With PBE+D3(BJ), we obtain for AlBN2 [R3] an electron band mass of 0.50 m₀.
With DFT-PBE, we obtain for ordered Mg0.5Zn0.5Cl2 [Cmmm] (remark: without LO-TO splitting) a highest Γ-point phonon frequency of 318 cm⁻¹.
With DFT-PBE, we obtain for Nb2CN [Cmmm] (P4/mmm-ordered) a mean atomic volume of 11.1 Å³ per atom.
Calculations on ordered Ta0.5Nb0.5MoCo6 [P-6m2] with DFT-PBE yield a DOS within ~0.4 eV of E_F of 0.938 states/eV per atom, a spin polarisation near the Fermi level of -9.75 % and a largest local spin magnetic moment μ_spin of 0.430 Bohr magnetons.
With HSE06@PBE, we obtain for BaPbZr2O6 [P4/mmm] a calculated energy band gap of 4.73 eV.
Calculations on Zn3SeTe2 [P3m1] with AM05 yield a θ_D from elastic constants of 238.0 K.
Calculations on ordered Zr0.5Ti0.5N [P-6m2] ((0001) plane strained biaxially by +1.5%, remaining dimensions unchanged) with DFT (LDA) yield a calculated energy band gap of 0.00 eV.
Calculations on ordered Sn0.75Si0.25C [P-43m] with PET-OMat-S (machine-learned potential) yield a lowest q = 0 optical phonon frequency ν_opt (minus sign if imaginary) of 139.9 cm⁻¹.
With mBJ, we obtain for InAl3P4 [R3m] (-0.75% biaxial strain in the (10-10) plane) an electron band mass of 0.39 m₀.
With PET-OMat-S+D3(BJ) (machine-learned potential), we obtain for BiBr3 [P6322] (biaxially strained by -1.5% in the (0001) plane) a mean atomic volume of 33.0 Å³ per atom. When unstrained BiBr3 (C2/m) is measured, the volume is 36.37 Å³/atom (diffraction).
Calculations on MnFe6Co [P4/mmm] (biaxially strained by -1.5% in the (001) plane) with DFT-PBE yield a DOS within ~0.2 eV of E_F of 0.849 states/eV per atom, a spin polarisation near the Fermi level of 27.09 %, a largest local spin magnetic moment μ_spin of 2.318 Bohr magnetons, a ΔE vs. the undeformed cell of 4.058 meV/atom and an average in-plane normal stress (+ tensile, − compressive) of -3.870 GPa.
Calculations on ZrHf3O8 [C222] with DFT-PBEsol yield a mean atomic volume of 14.0 Å³ per atom.